First-principles data

formula; symmetry; system; functional; remark; V/N [Å^3/atom]; experiment
Nb2Pd; I4/mcm; biaxially strained by -0.8% in the (001) plane; r2SCAN; -; 17.3; -
CaF2-type cobalt disilicide; -; biaxially strained by +2% in the (001) plane; AM05; -; 12.6; unstrained CoSi2 (Fm-3m): volume 12.87 Å³/atom (diffraction)
Cu4Mg2PtRh; I4/mmm; -; r2SCAN; -; 13.4; -
Cu3AuN; Pm-3m; -; optB88-vdW; -; 12.4; -
Ba2Br5; Ibam; -; optB88-vdW; -; 33.6; -
Al3P2As; I-4m2; -0.5% biaxial strain in the (110) plane; PET-OMat-S (machine-learned potential); -; 21.6; -
AgHg2InS4; Cm; -; HISS+SOC; -; 24.9; -
AlBa; Cmcm; -; r2SCAN; -; 38.2; -
Ge2Si5Sn; P-42m; -; r2SCAN; -; 22.4; -
Al3CuPtTi; Pmm2; -; PET-OMAD-S (machine-learned potential); -; 16.7; -
Mg7S2Se2Te3; C2/m; -; r2SCAN; -; 22.1; -
Ba4As2ClBr; P2/m; -; PBEsol; -; 36.2; -
Y2Pt2In; Immm; -; PET-OMat-S (machine-learned potential); -; 22.3; -
BaO6Se2Sr; R-3; -; r²SCAN+D3(BJ); -; 17.7; -
HfVW; P3m1; -; MACE-MPA-0 (machine-learned potential); -; 17.1; -
Pt3RhZn4; P4/mmm; -; PBEsol; -; 13.7; -
CoMnZn4; P4/mmm; -; r2SCAN; doubtful: the cell isn't fully relaxed; 13.4; -
Be2BiSb3Si2; C2; -; r2SCAN; -; 25.2; -
Ga2HfSb2Ti; Imma; -; r²SCAN+SOC; -; 20.4; -
Mg3Zn2O5; C2/m; -; PBEsol; -; 9.5; -
PdPt2Zn4; I4/mmm; -; HSE06; -; 15.7; -
La2YLuPSbBi2; Pm; -; rev-vdW-DF2; -; 31.0; -
HfN6Nb3Ru2; P3m1; -; r²SCAN+SOC; -; 10.9; -
AsBiP2Sc4; P2/m; -; HSE06; -; 21.0; -
CaCuGe; P6_3/mmc; -; HSE06; -; 20.9; CaCuGe (Pna21): volume 19.46 Å³/atom (diffraction)
HfSiW; Fmmm; -; vdW-DF3-opt2; -; 16.0; -
Cs4BeAs2; R-3m; -; PBEsol; -; 41.4; -
alpha-silver gallium oxide; -; uniaxially strained by +3% along [1-100]; PBEsol; -; 12.1; unstrained AgGaO2 (Pna21): volume 13.59 Å³/atom (293 K, diffraction)
Na2ZnSiTe4; I-4; -; r2SCAN; -; 32.9; -
cobalt digermanide (CoGe2); Cmce; biaxially strained by +3% in the (100) plane; PET-MAD-S 1.6 (machine-learned potential); -; 14.6; -
CLaSSc; R3m; -; r2SCAN; -; 19.2; -
NaPPtS4; I4/mcm; -; LDA; -; 21.0; -